| formula | space group | case | method | remark | result | observed |
|---|---|---|---|---|---|---|
| monoclinic Hg$_{3}$Cd$_{2}$MgS$_{6}$ | #8 | - | r2SCAN meta-GGA | - | heat of formation -0.66 eV/atom | - |
| monoclinic WTi | #11 | neutral vacancy on the titanium sublattice (V$_\text{Ti}$), Ti-rich environment, 32 atoms per supercell | PET-OMAD-S (machine-learned potential) | - | E$_{f}$ 2.78 eV | - |
| tetragonal perovskite AgCsF$_{3}$ | - | - | DFT-LDA | - | density of states N(E) averaged over approximately E$_{F}$ ± 0.4 eV 0.243 states/eV per atom | - |
| NbV2MoO6 | R3 | - | DFT (PBEsol) | doubtful | heat of formation -2.21 eV/atom | - |
| monoclinic Al$_{4}$P$_{2}$NAs | #6 | - | PET-OMat-S (machine-learned potential) | - | bulk elastic modulus 86 GPa | - |
| monoclinic Sn$_{2}$Ge$_{3}$S$_{2}$Te$_{3}$(010) surface | #8 | 8.3 Å slab | PET-MAD-S 1.6 (machine-learned potential) | - | γ$_{surf}$ 0.25 J m-2 | - |
| trigonal In$_{2}$TlP$_{3}$ | #156 | - | HSEsol | - | calculated lowest direct bandgap 0.589 eV | - |
| cubic ZrZnF$_{6}$ | - | - | DFT (PBE) | - | calculated largest eigenvalue gap in the neighborhood of the Fermi level 6.410 eV; calculated energy of the lowest unoccupied state relative to the highest occupied state 6.410 eV | - |
| trigonal Sn$_{2}$AuLi(10$\bar{1}$0) surface | #164 | 3.7 Å slab | PET-OMAD-S (machine-learned potential) | - | γ$_{surf}$ 0.57 J m-2 | - |
| trigonal WSSe | #156 | sulfur-site chlorine (Cl$_\text{S}$) (site 2 of 4), site fraction 1/12 | rev-vdW-DF2 | doubtful | net spin magnetic moment per cell 0.354 μ_B; max. atomic spin moment m$_{s}$ 0.067 μ_B | - |
| ZrTiAs2Br2 | P2/m | sheet, 2 layers | PBE+D3(BJ) | - | cleavage energy E$_{cl}$ 0.49 J m-2 | - |
| HfSi4C5 | I-4 | (100) surface, 10.6 Å film | MS2 | - | electron affinity (EA) 4.89 eV | - |
| TiSe | Pnma | (001) surface, 12.3 Å film | DFT (PBE) | doubtful: it includes the strain energy of another functional's geometry | γ$_{surf}$ 1.33 J m-2 | - |
| β-ZrNCl | - | - | PBE+D3(BJ) | - | CBM effective mass 0.86 mₑ | - |
| rhombohedral InCuO$_{2}$ | #160 | - | vdW-DF-cx | - | volume per atom 13.8 Å³ per atom | InCuO2 (R-3m): volume 13.60 Å³/atom (diffraction) |
| monoclinic NbTaCN | #6 | neutral vacancy on the niobium sublattice (V$_\text{Nb}$) (site 1 of 3), periodic cell with 24 atoms | DFT (PBEsol) | - | mean radial displacement of the defect's first coordination shell (positive outward) 0.005 angstrom; largest atomic shift in the host crystal 0.154 angstrom | - |
| Nb2Mn | - | (0001) film, about 11 Å thick ({111} on the underlying cubic axes), with Zr for the outermost Nb | DFT (PBE) | - | workfunction 2.74 eV | - |
| antifluorite Li2S | Fm-3m | Cl substituting for S, 12.5% Cl | revTPSS | doubtful | net spin magnetic moment per cell 0.191 μ_B; max. atomic spin moment m$_{s}$ 0.002 μ_B | - |
| PtNiGa2 | P4/mmm | - | DFT (PBEsol) | - | volume per atom 13.3 Å³ per atom | - |
| cubic Ga$_{2}$PdLi | #225 | neutral vacancy on the lithium sublattice (V$_\text{Li}$), pure-element reservoirs, 32-atom supercell | MACE-MPA-0 (machine-learned potential) | - | E$_{f}$ 0.52 eV | - |
| trigonal ordered Sn$_{0.75}$Si$_{0.25}$(11$\bar{2}$0) surface | #156 | H-terminated 6.6 Å slab | DFT (PBEsol) | - | electron affinity (EA) 3.36 eV | - |
| monoclinic ordered Mg$_{0.875}$Zn$_{0.125}$O | #12 | neutral vacancy on the oxygen sublattice (V$_\text{O}$) (site 4 of 4), pure-element reservoirs, 32-atom supercell | DFT-LDA | doubtful: it includes the strain energy of another functional's geometry | E$_{f}$ 6.81 eV | - |
| litharge (PbO) | - | two-dimensional crystal, thickness of 3 layers | PBE0@PBE | - | electron affinity (EA) 2.05 eV | - |
| monoclinic ordered Ge$_{1.5}$Si$_{1.5}$N$_{4}$ | #6 | - | MACE-MPA-0 (machine-learned potential) | - | volume per atom 11.6 Å³ per atom | - |